{"compound": "rhombohedral potassium hexafluoroantimonate", "space_group": "#148", "method": "N12", "theoretical direct band gap [eV]": 5.346}
{"compound": "BaSrGeS4", "space_group": "P21/m", "system": "-2.4% uniaxial strain along [100], other dimensions held", "method": "r²SCAN", "theoretical direct band gap [eV]": 3.052}
{"compound": "rhombohedral ordered Cd0.4Zn0.6Se0.6Te0.4", "space_group": "#160", "system": "at p = 1 GPa", "method": "HSE06", "theoretical direct band gap [eV]": 0.885}
{"compound": "2H-MoTe2", "space_group": "P63/mmc", "system": "+4.5% shear strain between [1-100] and [0001]", "method": "r2SCAN0", "theoretical direct band gap [eV]": 2.210, "expt.": "MoTe2 (P63/mmc): smallest direct gap = 1.06 eV (roughly, as the A exciton's energy, at an unstated temperature, by spectroscopic ellipsometry, on exfoliated multilayer flakes)"}
{"compound": "CdPb5O6", "system": "nanosheet, in the CdSn5O6 lattice", "method": "HSE06", "theoretical direct band gap [eV]": 2.904}
{"compound": "LiAgB2S4", "space_group": "I-4", "method": "TPSSh", "remark": "doubtful: the run may have ended in a false, metastable or unconverged electronic or spin state", "theoretical direct band gap [eV]": 3.253}
{"compound": "monoclinic Cd5Hg2STe6", "space_group": "#8", "system": "under biaxial strain of +2.4% in the (001) plane, other dimensions fixed", "method": "HSE06", "theoretical direct band gap [eV]": 0.871, "direction-averaged in-plane stress σip (positive for tension) [GPa]": 2.024}
{"compound": "trigonal ordered Na0.5Li0.5ScS2", "space_group": "#156", "system": "under biaxial strain of -4.5% in the (0001) plane, other dimensions fixed", "method": "HSE06", "theoretical direct band gap [eV]": 3.257, "harmonic average of the effective mass of holes over crystal directions [m₀]": 0.468, "elastic strain energy [meV/atom]": 44.07, "direction-averaged in-plane stress σip (positive for tension) [GPa]": -8.835}
{"compound": "tetragonal Cd5OTe4", "space_group": "#119", "system": "at p = 2 GPa", "method": "HSE06", "theoretical direct band gap [eV]": 1.407}
{"compound": "monoclinic LiBi4Nb3O14", "space_group": "#15", "system": "[001]–[010] shear strain: +1.5%", "method": "rev-vdW-DF2", "theoretical direct band gap [eV]": 3.009, "expt.": "unstrained LiBi4Nb3O14 (C2/c): band gap = 3.0 eV"}
{"compound": "HP1-silicon disulfide", "system": "[010]–[100] shear strain: +1.2%", "method": "BLYP+D3", "theoretical direct band gap [eV]": 3.071}
{"compound": "trigonal K2CuCoH6", "space_group": "#164", "method": "LDA", "theoretical direct band gap [eV]": 1.235}